optB88-vdW predicts that Rb3Ti3O(PO4)3(P2O7) [Pca21] has a calculated smallest direct band-gap energy Eg,dir of 2.71 eV. As measured, it has a band gap of 3.54 eV (orthorhombic, UV-Vis diffuse reflectance).
vdW-DF2 gives YbVO4 [I41/amd] a magnetic moment of 0.17 μB per atom.
HSE06 with spin-orbit coupling gives chalcopyrite magnesium silicon phosphide (with r2SCAN cell and atomic positions) a calculated bandgap of 2.00 eV. In experiments on it, the band gap is 2.34 eV (chalcopyrite, UV-vis-NIR transmittance).
revPBE gives YAB (YAB) an elastic constant C33 of 241 GPa, an elastic constant C44 of 63.7 GPa and an elastic constant C66 of 93.6 GPa. In the lab, YAl3(BO3)4 (R32) shows a C33 of 270.9 GPa (295 K, ultrasonic pulse-echo) and a C44 of 74.9 GPa (295 K, ultrasonic pulse-echo).
r²SCAN+D3 gives CuFeS2 [I-42d] (remark: D3 may have made this false) a spin magnetic moment of Fe of 3.33 μ_B. As measured, it has an ordered moment of 3.85 μB (chalcopyrite, tetragonal, for Fe, powder neutron diffraction).
BEEF-vdW gives sigma-Ta2Al a lattice parameter along the a axis of 9.941 Å and a c-axis lattice parameter of 5.221 Å. When it is measured, a = 9.828, c = 5.232 Å (Nb2Al type).
OFR2 gives livingstonite (HgSb4S8) a lattice parameter along the a axis of 21.752 Å, a b-axis lattice constant of 3.902 Å, a c-axis lattice parameter of 30.251 Å and a β angle of 104.06 °.
rVV10 gives antimony pentoxide (Sb2O5) [C2/c] a ΔEf of -1.33 eV per atom. As measured, it has a formation enthalpy of -971.9 kJ/mol, or -1.439 eV/atom (298 K, Barin thermochemical tables).
HSE06+D3 gives Ba2GdInTe5 [Cmc21] a calculated smallest direct band-gap energy Eg,dir of 1.32 eV.
vdW-DF3-opt2 predicts that cubic rubidium borohydride [F-43m] has a ΔEf of -0.42 eV per atom. When RbBH4 (Fm-3m) is measured, the formation enthalpy is -246 kJ/mol (298 K).
revPBE predicts that corundum-type titanium(III) oxide [R-3c] has a bulk modulus of 200 GPa. In experiments on Ti2O3 (R-3c), the bulk modulus is 206 GPa (powder, synchrotron X-ray diffraction in a diamond anvil cell).
PBE0 predicts that scheelite lithium lutetium fluoride has an isotropic shear modulus of 37.2 GPa, a tensile modulus (isotropic) of 98.1 GPa, a Poisson's ratio of a randomly oriented polycrystal of 0.316, an elastic constant C11 of 135 GPa, an elastic constant C12 of 55.7 GPa and an elastic constant C13 of 63.7 GPa.